Within r2SCAN, intermetallic ScRh₅ (Cmmm) is found to have a total magnetic moment per atom of 0.00 Bohr magnetons per atom.
the yttrium scandium silicide Y₂ScSi₂ (P4/mbm) was studied in r2SCAN, where its site magnetic moment (max.) equals 0.18 μB, its saturation magnetization equals 0.06 T and its abs(P(E_F)) equals 14 %.
Within HSE06, BaRb₂SiO₄ (P2₁3) is found to have a theoretical energy band gap of 5.54 eV.
As measured, CdI2 (P3m1) has a volume of 35.47 Å³/atom (diffraction). Within r2SCAN+D4, the cadmium iodide CdI₂ (P4₂/nmc) is found to have a mean atomic volume of 41.7 Å³ per atom.
Within r2SCAN+rVV10, half-Heusler ZnLiP is found to have a total magnetic moment per atom of 0.00 Bohr magnetons per atom.
Within r2SCAN+rVV10, Pt₃OsSb₃As₃Te₂ (P2₁) is found to have an energy above the convex hull of competing phases of 53 meV per atom and an atomization energy per atom of 4.51 eV/atom.
Within r2SCAN, Pd₃NiGeSb₃ (Pm) is found to have a density of 8.97 g/cm^3, an energy above the convex hull of competing phases of 64 meV per atom, an atomization energy per atom of 3.89 eV/atom and a Fermi-level density of states of 0.37 per eV per atom.
Within r2SCAN, intermetallic GdRh₃ (R3̄m) is found to have a formation energy from the elements of -0.56 eV/atom.
KBa3Cu8S8 (Pm) was studied in r2SCAN, where its formation energy from the elements equals -1.01 eV/atom.
Within r2SCAN, TiMnSi2 (Pbam) is found to have a formation energy from the elements of -0.58 eV/atom.
Within r2SCAN, Al₁₅Cu₁₅TeS₂₉ (Pm) (no spin) is found to have a mean atomic volume of 18.6 Å³ per atom.
In experiments on FeSe2 (Pnnm), the band gap is 0.9 eV. Within r2SCAN+rVV10, FeSe2 (Pa-3) is found to have a theoretical energy band gap of 0.41 eV.
Within r2SCAN, the calcium gold carbide CaAuC₃ (P3̄m1) is found to have a density of 6.31 g/cm^3, an atomization energy per atom of 5.95 eV/atom and a Fermi-level density of states of 0.382 per eV per atom.
Within r2SCAN, Ta3W3Re2C5N3 (Pmm2) is found to have a mean atomic volume of 10.4 Å³ per atom.
Interstitial H in wurtzite AlSb (P63mc) was studied in r2SCAN+rVV10, against HSE06's band edges, where its donor ionisation energy (E_C − E_D) equals 1.19 eV, its acceptor transition level relative to the valence band maximum equals 0.45 eV, its deepest defect transition level, from the nearer of the VBM and CBM equals 0.45 eV and its ΔE_form(H_i, q = +1) at the VBM equals 1.53 eV.
Li4Ag5CuCd4In10S24 (P-4) was studied in r2SCAN, where its r2SCAN high-frequency relative permittivity equals 6.44.